DFT results

Task: estimate the revTPSS result for Nb4AlC3 MAX phase (at 8 GPa).
Answer: DOS within ~0.4 eV of EF 0.286 states/eV per atom

Q: What does AM05 give for Mn4Ni3Pd in Im-3m?
A: The DOS within ~0.4 eV of EF is 0.811 states/eV per atom and the maximum site-projected spin moment is 3.248 μ_B.

Q: What does DFT (PBE) give for MnPd2Sb in Pm-3m?
A: The DOS within ~0.4 eV of EF is 0.419 states/eV per atom, the degree of spin polarisation around EF is -9.65 %, the G_Hill is 23.64 GPa, the isotropic Young's modulus in the Voigt–Reuss–Hill (VRH) scheme is 66.53 GPa, the highest zone-center phonon frequency of the computed cell is 216.4 cm^-1 and the maximum site-projected spin moment is 3.990 μ_B.
Measurements on MnPd2Sb (Fm-3m) find an ordered moment of 4.4 μB (for Mn, magnetic and neutron diffraction study).

Task: estimate the DFT (r2SCAN) result for Al8C3Sn3 in C2/m (remark: doubtful: the k-mesh, or the interpolation on it, may be too coarse).
Answer: DOS within ~0.4 eV of EF 0.229 states/eV per atom

Task: estimate the r2SCAN+rVV10 result for IrPt7Si8 in Pm (+3% biaxial strain in the (100) plane).
Answer: DOS within ~0.4 eV of EF 0.255 states/eV per atom

Q: What does DFT-LDA give for SiGe5C2 in P3m1?
A: The DOS within ~0.4 eV of EF is 0.304 states/eV per atom.

Q: What does WC give for NbMoAl10 in R-3?
A: The DOS within ~0.4 eV of EF is 0.226 states/eV per atom.

Q: What does vdW-DF-C09 give for HfVTi2O8 in Cmmm (+0.8% uniaxial strain along [100]) (remark: doubtful)?
A: The DOS within ~0.4 eV of EF is 0.274 states/eV per atom and the degree of spin polarisation around EF is 90.49 %.

Task: estimate the vdW-DF-cx result for magnetite (Fe3O4) (remark: not the ground state).
Answer: DOS within ~0.4 eV of EF 1.036 states/eV per atom, degree of spin polarisation around EF -26.99 % and maximum site-projected spin moment 3.858 μ_B
Experiment gives Fe3O4 (Fd-3m) an ordered moment of 3.82 μB (single crystal, for Fe, 298 K, A (tetrahedral) site, 1.2% Ti, room temperature uncertain).

Q: What does DFT (PBE) give for Pt6CoNiSi8 in Cm (+3% biaxial strain in the (001) plane)?
A: The DOS within ~0.4 eV of EF is 0.317 states/eV per atom, the ΔE vs. the undeformed cell is 22.45 meV atom⁻¹ and the mean biaxial stress (tension positive) is 7.804 GPa.

Q: What does DFT (PBEsol) give for Ti6SeS5 in P-6m2 ((0001)-plane biaxial strain: +1.5%)?
A: The DOS within ~0.4 eV of EF is 0.636 states/eV per atom, the ΔE vs. the undeformed cell is 4.583 meV atom⁻¹ and the mean biaxial stress (tension positive) is 3.382 GPa.

Task: estimate the LAK result for NbZrSi2O8 in I-4m2 (remark: doubtful).
Answer: DOS within ~0.4 eV of EF 0.220 states/eV per atom

Q: What does optB88-vdW give for Hf2CN in Cm?
A: The DOS within ~0.4 eV of EF is 0.341 states/eV per atom.

Q: What does rSCAN give for Pb3Ge7C2 in Cm?
A: The DOS within ~0.4 eV of EF is 0.317 states/eV per atom.

Task: estimate the DFT-LDA result for AuNiS2 in R-3m (cell parameters taken from AuCrS2).
Answer: DOS within ~0.4 eV of EF 0.581 states/eV per atom

Task: estimate the DFT (PBEsol) result for NbSi5C5Sn in Pm.
Answer: DOS within ~0.4 eV of EF 0.191 states/eV per atom

Q: What does DFT (r2SCAN) give for Nb2VN3 in C2/m ((001)-plane biaxial strain: +2%)?
A: The DOS within ~0.4 eV of EF is 0.268 states/eV per atom, the ΔE vs. the undeformed cell is 15.54 meV atom⁻¹ and the mean biaxial stress (tension positive) is 12.27 GPa.

Task: estimate the PW91 result for Ti in I4/mmm.
Answer: DOS within ~0.4 eV of EF 1.907 states/eV per atom

Task: estimate the DFT (r2SCAN) result for WMoTe4 in P21/m (under biaxial strain of +1.6% in the (001) plane, other dimensions fixed).
Answer: DOS within ~0.4 eV of EF 0.300 states/eV per atom

Task: estimate the DFT (PBEsol) result for HfPd3 in R-3m (cell parameters taken from HfNi3).
Answer: DOS within ~0.4 eV of EF 0.178 states/eV per atom

Task: estimate the DFT (PBEsol) result for Hf8Al4CN3 in P-3m1.
Answer: DOS within ~0.4 eV of EF 0.340 states/eV per atom

Task: estimate the RPBE result for PdGe in Pnma (cell parameters taken from NiGe).
Answer: DOS within ~0.4 eV of EF 0.240 states/eV per atom

Task: estimate the AM05 result for Ta5Nb5Si6 in I-4 ((001)-plane biaxial strain: +0.8%).
Answer: DOS within ~0.4 eV of EF 0.402 states/eV per atom

Q: What does DFT (r2SCAN) give for YCu4Al8 in I4/mmm (under biaxial strain of +3% in the (001) plane, other dimensions fixed)?
A: The DOS within ~0.4 eV of EF is 0.265 states/eV per atom.